Within r2SCAN, lutetium niobate (P-4m2) is found to have a volume of 11.2 Å³ per atom.

the lead hafnium niobium oxide Pb₃HfNb₂O₉ (Cmmm) was studied in WC, where its volume equals 13.5 Å³ per atom.

Within PET-OMAD-S (machine-learned potential), TaSiAs (P4/nmm) is found to have a volume of 15.8 Å³ per atom. In the lab, it shows a volume of 16.03 Å³/atom (diffraction).

Ru₃Ir₅ intermetallic (Amm2) was studied in r2SCAN, where its volume equals 14.0 Å³ per atom.

ordered Ga₀.₅Al₀.₅N (P3m1) was studied in PBEsol+D3(BJ), where its volume equals 11.0 Å³ per atom.

the palladium nickel germanide PdNiGe₂ (P2₁/m) (under biaxial strain of +1% in the (001) plane) was studied in PBE, where its volume equals 15.3 Å³ per atom.

KMgLaTeO6 (F-43m) was studied in PET-OMAD-S+D3(BJ) (machine-learned potential), where its volume equals 12.5 Å³ per atom.

Within GFN1-xTB (tight binding), the niobium titanium oxide NbTi₃O₈ (P2/m) (under biaxial strain of -0.5% in the (010) plane) is found to have a volume of 9.4 Å³ per atom.

the strontium hafnium titanium oxide Sr₃HfTi₂O₉ (P4/mmm) (under biaxial strain of -0.5% in the (100) plane) was studied in SevenNet-0 (machine-learned potential), where its volume equals 12.9 Å³ per atom.

FeMnSSe (R3m) (under biaxial strain of -1.2% in the (10-10) plane) was studied in MACE-MPA-0 (machine-learned potential), where its volume equals 17.3 Å³ per atom.

fluorite-type Al₂Cu (under biaxial strain of +0.5% in the (111) plane) was studied in EAM (force field), where its volume equals 15.2 Å³ per atom. In experiments on unstrained Al2Cu (I4/mcm), the volume is 14.96 Å³/atom (diffraction).

Within r2SCAN, ScCdInO4 (R3m) (at 5 GPa) is found to have a volume of 13.3 Å³ per atom.

Within PET-OMAD-S (machine-learned potential), In₆AlP₃Sb₄ (Cm) (pressurized to 0.5 GPa) is found to have a volume of 29.4 Å³ per atom.

Nb2W3C2N3 (P-6m2) (+1% biaxial strain in the (0001) plane) was studied in PBE, where its volume equals 10.9 Å³ per atom.

Within LDA, distrontium iridium tetroxide (I4/mmm) (pressurized to 4.5 GPa) is found to have a volume of 13.0 Å³ per atom. Experimentally, Sr2IrO4 (I41/acd) at ambient pressure has a volume of 13.89 Å³/atom (diffraction).

Within PET-OMat-S (machine-learned potential), Ruddlesden-Popper Sr2TiO4 (I4/mmm) (+1% uniaxial strain along [100]) is found to have a volume of 14.0 Å³ per atom. When unstrained Sr2TiO4 (I4/mmm) is measured, the volume is 13.58 Å³/atom (diffraction).

KNbO3 (Pm-3m) (+3% biaxial strain in the (001) plane) was studied in PBE, where its volume equals 13.7 Å³ per atom. When unstrained KNbO3 (P4mm) is measured, the volume is 12.98 Å³/atom (diffraction).

Ta2W3 (Fmmm) was studied in PBEsol, where its volume equals 16.3 Å³ per atom.

ordered In₀.₂Ga₀.₈P₀.₆As₀.₄ (R3m) was studied in GFN1-xTB (tight binding), where its volume equals 23.4 Å³ per atom.

SbB₇P₈ (Imm2) was studied in PBE+D3(BJ), where its volume equals 16.4 Å³ per atom.

lithium rubidium sulfate (P6₃) was studied in PBE, where its volume equals 15.7 Å³ per atom. Experimentally, RbLiSO4 (P21/c) has a volume of 15.06 Å³/atom (diffraction).

Within Stillinger-Weber (force field), Cd2ZnSeTe2 (P3m1) (-0.75% biaxial strain in the (0001) plane) is found to have a volume of 29.6 Å³ per atom.

ordered In₀.₇₅Ga₀.₂₅N (Cm) was studied in r2SCAN, where its volume equals 14.5 Å³ per atom.

ordered AgAl₀.₅Ga₀.₅Se₂ (I-4) was studied in PBE, where its volume equals 25.5 Å³ per atom.

the zinc zirconium antimonide ZnZrSb₂ (R3m) was studied in PBEsol, where its volume equals 31.2 Å³ per atom.

Within PBEsol, YGaSe2H2 (Pmm2) is found to have a volume of 15.2 Å³ per atom.

vanadium dioxide (I4₁/amd) was studied in PBE, where its volume equals 11.0 Å³ per atom. When VO2 (P21/c) is measured, the volume is 9.84 Å³/atom (diffraction).

Li (Im-3m) was studied in rev-vdW-DF2, where its volume equals 20.8 Å³ per atom. As measured, it has a volume of 21.05 Å³/atom (20 K, diffraction).

MgCu₂ Laves phase (pressurized to 15 GPa) was studied in SevenNet-l3i5 (machine-learned potential), where its volume equals 12.7 Å³ per atom. Experiment gives MgCu2 (Fd-3m) at ambient pressure a volume of 14.42 Å³/atom (diffraction).

In₂NAs (Pm) was studied in PET-OMat-S (machine-learned potential), where its volume equals 22.2 Å³ per atom.

Within PBEsol, the bismuth antimonide Bi₂Sb (C2/m) is found to have a volume of 32.9 Å³ per atom.

Within PBEsol, ordered Zr₀.₅Ti₀.₅H (Pmmm) (under uniaxial strain of +1% in the [010] direction) is found to have a volume of 11.2 Å³ per atom.